Calculated properties

Task: estimate the Slack's formula on r2SCAN+U's elastic constants result for orthorhombic Cu2Pd3O5 in Cccm.
Answer: lattice thermal conductivity at room temperature from the Slack model 0.9 W/m·K

Task: estimate the Slack's formula on r2SCAN+U's elastic constants result for tetragonal Pt2TiO6 in P4_2/mnm.
Answer: lattice thermal conductivity at room temperature from the Slack model 3.6 W/m·K

Q: What does Slack's formula on r2SCAN's elastic constants give for monoclinic Li3Ag5Si4P8 in P2?
A: The lattice thermal conductivity at room temperature from the Slack model is 2.6 W/m·K.

Task: estimate the Slack's formula on r2SCAN+U's elastic constants result for monoclinic Na2AgCu3O6 in C2/m.
Answer: lattice thermal conductivity at room temperature from the Slack model 1.4 W/m·K

Q: What does Slack's formula on r2SCAN's elastic constants give for zinc-blende BeO?
A: The lattice thermal conductivity at room temperature from the Slack model is 192.9 W/m·K.
When BeO (P63mc) is measured, the thermal conductivity is 2.5 W/(cm K) (approximate).

Task: estimate the Slack's formula on r2SCAN+U's elastic constants result for trigonal Ba10HgPtV6O24 in P3.
Answer: lattice thermal conductivity at room temperature from the Slack model 0.8 W/m·K

Task: estimate the Slack's formula on r2SCAN's elastic constants result for monoclinic KMgAlAs2 in P2/m.
Answer: lattice thermal conductivity at room temperature from the Slack model 6.1 W/m·K

Task: estimate the Slack's formula on r2SCAN+U's elastic constants result for LiCoSiO4 in P4122.
Answer: lattice thermal conductivity at room temperature from the Slack model 13.6 W/m·K

Q: What does Slack's formula on r2SCAN's elastic constants give for tetragonal TaBO4 in I4_1/amd?
A: The lattice thermal conductivity at room temperature from the Slack model is 29.2 W/m·K.

Task: estimate the Slack's formula on r2SCAN's elastic constants result for orthorhombic TlGeTaO5 in Pna2_1.
Answer: lattice thermal conductivity at room temperature from the Slack model 2.0 W/m·K

Task: estimate the Slack's formula on r2SCAN's elastic constants result for monoclinic Zn2Be11S12 in C2.
Answer: lattice thermal conductivity at room temperature from the Slack model 6.9 W/m·K

Task: estimate the Slack's formula on r2SCAN's elastic constants result for beta-Lu2Si2O7.
Answer: lattice thermal conductivity at room temperature from the Slack model 7.2 W/m·K
In experiments on Lu2Si2O7 (C2/m), the thermal conductivity is 4.4 W/(m K) (295 K).

Task: estimate the Slack's formula on r2SCAN+rVV10's elastic constants result for K3NaMg2Si2O8 in Pca21.
Answer: lattice thermal conductivity at room temperature from the Slack model 1.8 W/m·K

Task: estimate the Slack's formula on r2SCAN's elastic constants result for monoclinic Cs3SrSiS4I in P2_1/c.
Answer: lattice thermal conductivity at room temperature from the Slack model 0.2 W/m·K

Q: What does Slack's formula on r2SCAN+rVV10's elastic constants give for trigonal Be6Al4Si8C11N4 in P3m1?
A: The lattice thermal conductivity at room temperature from the Slack model is 46.1 W/m·K.